Computed values

r2SCAN run on ordered InSe₀.₅S₀.₅ (No. 187) (remark: doubtful: it includes the strain energy of another functional's geometry) finished: ΔHf = -0.7 eV/atom
r2SCAN run on chalcopyrite silver gallium selenide, ε_biax = -3.6% in the (001) plane finished: lowest zone-center optical phonon frequency (negative if imaginary) = 22.40 cm⁻¹
LDA run on ordered CdI₁.₅Cl₀.₅ (No. 166), ε_biax = +1.6% in the (0001) plane finished: average electron effective mass = 0.45 m_0
EAM (force field) run on L12 Pt₃Ag finished: polycrystalline longitudinal sound velocity = 4.245 km s⁻¹, shear sound speed (polycrystalline) = 1.843 km s⁻¹, ΘD (elastic) = 250.9 K
PBE run on MnFe₂Ni₃ (No. 10) finished: mean atomic volume = 12 Å3/atom
PBE run on MgCuPBr (Pmm2) finished: mean atomic volume = 24 Å3/atom
PBE+U run on Na₂Cr₃TaO₈ (No. 166) finished: highest spin moment of any atom = 2.990 μ_B
r2SCAN run on InGa2P3 (I-4m2), -1.2% uniaxial strain along [100] finished: total (electronic + ionic) dielectric constant = 12
optB88-vdW run on WMoS₂Se₂ (No. 187) finished: elastic stiffness c33 = 48.93 GPa, elastic stiffness c44 = 13.09 GPa
PBEsol run on MnFePd₃Ni₃ (No. 47), +1.6% uniaxial strain parallel to [010] finished: mean atomic volume = 13 Å3/atom
LDA run on ZrSnS₂Se₂ (No. 156), +2% strain along [1-100], no Poisson relaxation finished: ΔE vs. the undeformed cell = 3.650 meV atom⁻¹, uniaxial stress (+ tensile, − compressive) = 2.527 GPa
Tersoff (force field) run on ordered Ge₀.₂₅Si₀.₇₅ (No. 25), pressure: 2 GPa finished: mean atomic volume = 20 Å3/atom
SCAN run on bcc tungsten, ε_biax = +2% in the (001) plane finished: electronic density of states near the Fermi level (within about 0.2 eV) = 0.414 states/eV per atom, average Fermi velocity = 8.590 10⁵ m/s
PBEsol run on TaCoAl₁₀ (No. 148), ε_biax = -2.4% in the (0001) plane finished: unit-cell parameter a = 4.792 Å, cell parameter along the c axis = 26.50 Å, theoretical density = 4.818 g/cc, mean nearest-neighbour distance = 2.680 Å, minimum distance from Ta to its nearest neighbors = 2.766 Å, distance from tantalum to the furthest atom in its first coordination sphere = 2.772 Å
SCAN run on LaYSe₃ (No. 156) finished: hole effective mass (harmonic mean over directions) = 0.349 m_0
Vashishta (force field) run on wurtzite indium phosphide (No. 186), under +2.25% shear between [11-20] and [1-100] finished: ΔE vs. the undeformed cell = 1.264 meV atom⁻¹, stress in shear = 0.687 GPa
r2SCAN run on ordered Ge₀.₃₁₂₅Si₀.₆₈₇₅ (No. 6), ε_biax = +1% in the (001) plane finished: average electron effective mass = 0.27 m_0
PBE run on hexagonal-diamond Ge (P63/mmc), +3% uniaxial strain along [11-20], other dimensions held (remark: without LO-TO splitting) finished: highest phonon wavenumber at q = 0 (without LO–TO splitting) = 269 cm⁻¹; vs lab value: unstrained Ge (4-layer polytype, P63/mmc): highest zone-centre phonon 299 cm⁻¹ (powder, Raman)
PBEsol run on Ge₂Si₉C (No. 156) finished: unit-cell parameter a = 3.750 Å, cell parameter along the c axis = 18.68 Å, theoretical density = 2.993 g/cc, mean nearest-neighbour distance = 2.252 Å, minimum distance from Si to its nearest neighbors = 1.921 Å, distance from silicon to the furthest atom in its first coordination sphere = 2.425 Å
PBE run on AgCuS₂ (No. 14) finished: minimum distance from Ag to its nearest neighbors = 2.457 Å, distance from silver to the furthest atom in its first coordination sphere = 2.531 Å
r2SCAN+D3(BJ)-ATM run on ZrSiO₄ (zirconium silicate) (No. 13) finished: ΔHf = -3.1 eV/atom; vs lab value: ZrSiO4 (phase not stated): formation enthalpy -2033 kJ/mol (298 K)
AM05 run on NbWMo5 (Fmm2), +1.6% uniaxial strain along [001] finished: electronic density of states near the Fermi level (within about 0.2 eV) = 0.519 states/eV per atom
r2SCAN run on Y₂ScInN₄ (No. 10) finished: hole effective mass (harmonic mean over directions) = 0.455 m_0
LDA run on Mo₅Ge₃ (No. 140) finished: electronic density of states near the Fermi level (within about 0.4 eV) = 0.658 states/eV per atom
LDA run on Sr₂ZrSnO₆ (No. 124) (remark: doubtful: it includes the strain energy of another functional's geometry) finished: ΔHf = -3.2 eV/atom
HSE06 run on Sr3ZnFe2O6 (P4/mmm) finished: highest spin moment of any atom = 3.408 μ_B
PET-OMAD-S (machine-learned potential) run on MgTiH₃ (No. 63) finished: ΔHf = -0.3 eV/atom
PET-MAD-S 1.6 (machine-learned potential) run on Rb2PdCl4 (P4/mmm), +2.4% biaxial strain in the (001) plane, other dimensions held finished: ΔE vs. the undeformed cell = 3.453 meV atom⁻¹, mean biaxial stress (tension positive) = 0.661 GPa
SevenNet-l3i5 (machine-learned potential) run on villiaumite (sodium fluoride) finished: mean atomic volume = 13 Å3/atom; vs lab value: volume 12.44 Å³/atom (303 K, diffraction)
PET-MAD-S 1.6 (machine-learned potential) run on PtHg3Se3Te (P4/mmm) finished: elastic stiffness c44 = 15.23 GPa, Voigt-Reuss-Hill Poisson ratio ν_VRH = 0.358, polycrystalline longitudinal sound velocity = 2.997 km s⁻¹, shear sound speed (polycrystalline) = 1.410 km s⁻¹, ΘD (elastic) = 165.3 K
GW (G0W0@PBE) run on KNO2 (Cm) finished: calculated direct band gap = 6.987 eV
LAK run on HScO2 (Pa-3) finished: mean atomic volume = 9 Å3/atom